Computed values

vdW-DF-cx gives rhombohedral CuTaO3 (R-3c, No. 167) a ΔH_f of -2.10 eV atom⁻¹.
r2SCAN+rVV10 gives orthorhombic LuAuSe2 (Pnma, No. 62) a ΔH_f of -1.25 eV atom⁻¹.
r2SCAN+U+rVV10 predicts that CrSbO4 (I41md) has a ΔH_f of -2.01 eV atom⁻¹.
DFT (r2SCAN) gives trigonal SrMgMnN2 (P-3m1, No. 164) a ΔH_f of -0.76 eV atom⁻¹.
DFT (r2SCAN) predicts that cubic Na2SrSiO4 (P2_13, No. 198) has a ΔH_f of -2.64 eV atom⁻¹.
PBE0 predicts that cubic Cs2RbBiF6 (Fm-3m, No. 225) has a ΔH_f of -2.70 eV atom⁻¹.
DFT (r2SCAN) predicts that Li2RhIn2 (R-3m) has a ΔH_f of -0.46 eV atom⁻¹.
r2SCAN+rVV10 predicts that CuPd2Cl6 (C2/m) has a ΔH_f of -0.71 eV atom⁻¹.
DFT (r2SCAN) gives Li4Ge7O16 (R-3m) a ΔH_f of -1.92 eV atom⁻¹.
DFT (r2SCAN) predicts that tetragonal Ru3ZnSi2 (P4/mmm, No. 123) has a ΔH_f of -0.50 eV atom⁻¹.
DFT-PBE predicts that tetragonal CeB4C2 (I4/mmm, No. 139) has a ΔH_f of -0.20 eV atom⁻¹.
r2SCAN+U predicts that Mn2CrCl6 (P42/mnm) has a ΔH_f of -1.51 eV atom⁻¹.
r2SCAN+rVV10 predicts that tetragonal Nd2GeS (I4_1/amd, No. 141) has a ΔH_f of -1.74 eV atom⁻¹.
DFT-PBE gives cubic LiMgCuSi (F-43m, No. 216) a ΔH_f of -0.18 eV atom⁻¹.
DFT-PBE gives wurtzite gallium nitride a ΔH_f of -0.44 eV atom⁻¹. In experiments on it, the formation enthalpy is -130 kJ/mol (a quantity whose measured values have been debated).
DFT-PBE gives monoclinic LiOH·2H2O (Pm, No. 6) a ΔH_f of -1.17 eV atom⁻¹.
r2SCAN+rVV10 predicts that triclinic Hg3CrO6 (P-1, No. 2) (spin-unpolarized) has a ΔH_f of -1.03 eV atom⁻¹.
DFT (r2SCAN) predicts that Na3TaO4 (C2/c) has a ΔH_f of -2.52 eV atom⁻¹.
DFT-PBE gives rhombohedral K2Au3Tl (R-3m, No. 166) a ΔH_f of -0.23 eV atom⁻¹.
r2SCAN+D4 predicts that rhombohedral lutetium oxyhydroxide (R3m, No. 160) has a ΔH_f of -2.80 eV atom⁻¹.
DFT (r2SCAN) gives CsCl-type RhBe a ΔH_f of -0.63 eV atom⁻¹.
DFT (r2SCAN) gives tetragonal CaBe(CO3)2 (P-4, No. 81) a ΔH_f of -2.16 eV atom⁻¹.
r2SCAN+rVV10 gives tetragonal Li2SnTeI2 (I4/mmm, No. 139) a ΔH_f of -0.97 eV atom⁻¹.
DFT (r2SCAN) gives hexagonal PaPtSi (P6_3/mmc, No. 194) a ΔH_f of -1.03 eV atom⁻¹.
DFT (r2SCAN) predicts that monoclinic TbMoO4Cl (C2/m, No. 12) has a ΔH_f of -2.75 eV atom⁻¹.
DFT (r2SCAN) predicts that Na3CaCoFe3O8 (P1) has a ΔH_f of -1.85 eV atom⁻¹.
DFT (r2SCAN) predicts that rhombohedral YbCo3 (R-3m, No. 166) has a ΔH_f of -0.05 eV atom⁻¹.
hybrid DFT (HSE06) gives orthorhombic TlFeS2 (Ima2, No. 46) a ΔH_f of -0.57 eV atom⁻¹.
DFT (r2SCAN) gives trigonal LiLaCdAs2 (P-3m1, No. 164) a ΔH_f of -1.08 eV atom⁻¹.
DFT (r2SCAN) predicts that KSi3AsS5 (P1) has a ΔH_f of -0.76 eV atom⁻¹.
DFT (r2SCAN) predicts that hexagonal LiBaCa (P6_3/mmc, No. 194) has a ΔH_f of 0.08 eV atom⁻¹.
DFT (r2SCAN) predicts that hexagonal Zr3Ti2CSb3 (P6_3/mcm, No. 193) has a ΔH_f of -0.84 eV atom⁻¹.